tetragonal SnCuAg (space group I4mm, No. 107), at 16 GPa by r2SCAN meta-GGA => a-axis length 3.370 Å, cell length c 8.264 Å, D<sub>calc</sub> 10.27 g/cm^3, mean NN distance 2.680 Å, average distance from the Sn site to its 14 nearest neighbors 2.935 Å
cubic PbLi (space group Fd-3m, No. 227) by r2SCAN meta-GGA => density of states N(E) averaged over approximately E<sub>F</sub> ± 0.2 eV 0.393 states/eV per atom, average v<sub>F</sub> 6.524 10⁵ m/s
trigonal B<sub>2</sub>NP (space group P3m1, No. 156) by DFT-LDA => ΔH<sub>f</sub> -0.58 eV atom⁻¹
cubic Pb<sub>2</sub>RbO<sub>6</sub>I (space group Fm-3m, No. 225) by DFT (PBEsol) => cell volume per atom 16.1 Å^3/atom
β-cristobalite SiO<sub>2</sub> (space group I-42d, No. 122), +1% biaxial strain in the (001) plane by Vashishta (force field) => cell volume per atom 14.7 Å^3/atom; vs observed: unstrained SiO2 (P3221): volume = 12.55 Å³/atom (diffraction)
ZrSeTe, nanosheet by DFT (PBEsol) => a-axis length 3.802 Å, mean NN distance 2.735 Å, thickness between the outermost atoms 3.383 Å, shortest center-to-vertex distance in the Te coordination polyhedron 2.898 Å, d<sub>max</sub> from Te to its first coordination shell 2.898 Å
tetragonal NbVLiO<sub>4</sub> (space group P4<sub>3</sub>22, No. 95) by HSE03 (remark: not the ground state) => largest atomic spin magnetic moment 2.038 μ_B
orthorhombic ordered Co<sub>2</sub>Ge<sub>0.25</sub>Si<sub>0.75</sub> (space group Imm2, No. 44), at 4 GPa by GFN1-xTB (tight binding) => cell volume per atom 10.8 Å^3/atom